BaWN3 (P1), nitrogen-site carbon (site 5 of 6), 1 in 18 | r2SCAN+rVV10 | substitution energy E_sub: 1.38 eV
(010) W2MoVO8 surface (Cmm2), 10.2 Å film | DFT-r2SCAN | mean nearest-neighbour (NN) spacing: 1.916 Å | z_max − z_min of the slab's atomic positions: 10.05 Å | minimum nearest-neighbour distance: 1.800 Å
thortveitite-type Sc2Si2O7, silicon-site arsenic, 1 in 8 | r2SCAN+D3(BJ)-ATM | cell spin magnetic moment: 1 Bohr magnetons | maximum site-projected spin moment: 0.180 Bohr magnetons
In5AlSb6 (P-4m2), neutral antimony-on-indium antisite (site 2 of 3), 24-atom cell, from the pure elements | DFT-HSE06 (remark: doubtful: it includes the strain energy of another functional's geometry) | E_f: 1.91 eV
SrCaZn2As3 (P-1) | DFT-r2SCAN | cell length a: 4.252 Å | b-axis length: 8.222 Å | c: 9.712 Å
L12 TiAl3 (Pm-3m), Ir substituting for Ti, 25% Ir | r2SCAN+SOC | density of electronic states g(E) within roughly 0.4 eV on either side of the Fermi level: 0.414 states/eV per atom
(010) Hg3SeTe2 surface (Imm2), 13.6 Å film | PET-OMAD-S (machine-learned potential) | surface energy: 0.14 J m-2
Cu2HfSSe2 (P-1), neutral selenium monovacancy (4-fold site), 24-atom cell | DFT-HSE06 | theoretical largest gap near EF: 1.468 eV | theoretical energy separation between the highest filled and lowest empty states: 1.468 eV
MgNi2AsO6 (R3), nickel-site palladium (site 2 of 2), 1 in 8 | DFT-r2SCAN | density of electronic states g(E) within roughly 0.4 eV on either side of the Fermi level: 0.168 states/eV per atom | spin polarization near the Fermi level: 97.55 % | cell spin magnetic moment: 12 Bohr magnetons | maximum site-projected spin moment: 1.574 Bohr magnetons
RhCo2Pt (I-4m2) | DFT-PBEsol | density of electronic states g(E) within roughly 0.2 eV on either side of the Fermi level: 1.489 states/eV per atom | average vF: 2.523 10⁵ m/s | spin polarization near the Fermi level: -14.45 % | VRH shear modulus G: 106.0 GPa | modulus of elasticity (Hill average): 275.8 GPa | single-crystal elastic constant C11: 296.7 GPa
(110) Sc2ZnN surface (Cmcm), 9.3 Å film | GAM | density of electronic states g(E) within roughly 0.2 eV on either side of the Fermi level: 0.753 states/eV per atom
Ti2Ni3Si4 (Cmce) | WC (remark: doubtful: it includes the strain energy of another functional's geometry) | ΔHf: -0.78 eV per atom
(001) Au5Zn2Al2 surface (C2/m), 5.2 Å film | DFT-PBEsol | surface energy: 0.74 J m-2
UCdO4 (Cmmm), neutral O vacancy (3-fold site), 24-atom cell | N12 | cell spin magnetic moment: 1.994 Bohr magnetons | maximum site-projected spin moment: 0.938 Bohr magnetons
(11-20) Hf2ZnN surface (R-3m), 6.4 Å film | r2SCAN+SOC | theoretical VBM–CBM gap: 0.00 eV
RbAgO2 (C2/c), oxygen-site selenium, 1 in 16 | DFT-r2SCAN | substitution energy E_sub: 1.03 eV
Hf3TaS2Se6 (P2/m), sheet, 2 layers | r2SCAN+D3(BJ) | cleavage energy: 0.40 J m-2
TaNbO5 (Pm), neutral tantalum monovacancy, 28-atom cell | revTPSS | cell spin magnetic moment: 5 Bohr magnetons | maximum site-projected spin moment: 0.882 Bohr magnetons
fluorite-type PtSn2, platinum-site tungsten, 1 in 8 | DFT-r2SCAN | density of electronic states g(E) within roughly 0.4 eV on either side of the Fermi level: 0.390 states/eV per atom
BaSrCo4P8 (P4/mmm) | MACE-MPA-0 (machine-learned potential) | VRH shear modulus G: 21.77 GPa | modulus of elasticity (Hill average): 60.64 GPa | frequency of the highest optical mode at Γ in the computed cell: 425.2 cm^-1 | mixing energy relative to BaCo2P4 and SrCo2P4 in the I4/mmm structure: 7.622 meV/atom | VRH Poisson's ratio: 0.393
SrCdAsI (R-3m), sheet, 1 layer | r2SCAN+D3(BJ) | electron effective mass m*: 0.11 m0
tetragonal CuRh2O4 | DFT-PBEsol | density of electronic states g(E) within roughly 0.4 eV on either side of the Fermi level: 0.891 states/eV per atom | spin polarization near the Fermi level: -17.20 % | maximum site-projected spin moment: 0.217 Bohr magnetons [lab value: ordered moment = 0.56 μB (for Cu, reduced by quantum fluctuations, at 4 K, by neutron diffraction, on a powder)]
BaSrRh2Co2Sn4 (Imma) | HISS | density of electronic states g(E) within roughly 0.4 eV on either side of the Fermi level: 0.478 states/eV per atom
A15 Mo3Sn, tin-site yttrium, 1 in 8 | MACE-MPA-0 (machine-learned potential) | substitution energy E_sub: 2.08 eV